{"compound": "MnWS2Se2", "space_group": "P-3m1", "method": "r2SCAN+rVV10", "E_form [eV per atom]": -0.60}
{"compound": "PbB2S4", "space_group": "No. 97", "method": "HSE", "calculated bandgap [eV]": 3.36}
{"compound": "Cs2SiH6", "space_group": "No. 225", "system": "+2% [001] uniaxial strain, lateral dimensions fixed", "method": "DFT-LDA", "remark": "doubtful", "orientationally averaged effective hole mass (harmonic average) [m0]": 1.490}
{"compound": "Ag3O2", "space_group": "No. 166", "method": "r²SCAN", "density of electronic states g(E) within roughly 0.2 eV on either side of the Fermi level [states/eV per atom]": 0.794, "Hill-averaged shear modulus GH [GPa]": 6.11, "E_VRH [GPa]": 17.54, "elastic stiffness constant C11 [GPa]": 53.51, "elastic stiffness constant C12 [GPa]": 43.48, "elastic stiffness constant C13 [GPa]": 36.08}
{"compound": "Ca4Co3Ir3Pb2", "space_group": "No. 166", "system": "(0001)-plane biaxial strain: +2%", "method": "PBEsol+DMFT", "largest paramagnetic-state d-shell local moment at long times [μ_B]": 1.202, "largest instantaneous d-shell moment m_inst [μ_B]": 1.688, "mass enhancement m*/m": 3.801}
{"compound": "BaGe3Te4", "space_group": "No. 6", "system": "(100)-plane biaxial strain: -0.75%", "method": "PET-OMat-S (machine-learned potential)", "mean atomic volume [Å^3/atom]": 32.4}
{"compound": "LuAuSi", "space_group": "No. 187", "system": "+2.25% [0001] uniaxial strain, lateral dimensions fixed", "method": "MS0", "density of electronic states g(E) within roughly 0.2 eV on either side of the Fermi level [states/eV per atom]": 0.226, "ΔE vs. the undeformed cell [meV per atom]": 1.682, "uniaxial stress σ (positive in tension) [GPa]": 2.148}
{"compound": "CsCl-type TiAl", "method": "GGA-PBEsol", "remark": "doubtful: the cell is unstable against strain in DFT", "elastic stiffness constant C11 [GPa]": 84.93, "elastic stiffness constant C12 [GPa]": 135.8, "elastic stiffness constant C44 [GPa]": 74.80}
{"compound": "Na2ZnSiTe4", "space_group": "No. 82", "method": "MS2", "calculated bandgap [eV]": 2.17}
{"compound": "CO2", "space_group": "P42/mnm", "method": "r2SCAN+rVV10+SOC", "me* [m0]": 0.70}
{"compound": "β-InSe", "space_group": "P63/mmc", "system": "-1% uniaxial strain along [0001]", "measured": "unstrained InSe (P63/mmc): band gap = 1.28 eV", "method": "GW (G0W0@HSE06)", "calculated bandgap [eV]": 1.46}
{"compound": "SiH2F2", "space_group": "C2/c", "method": "PET-MAD-S 1.6+D3(BJ) (machine-learned potential)", "mean atomic volume [Å^3/atom]": 12.7}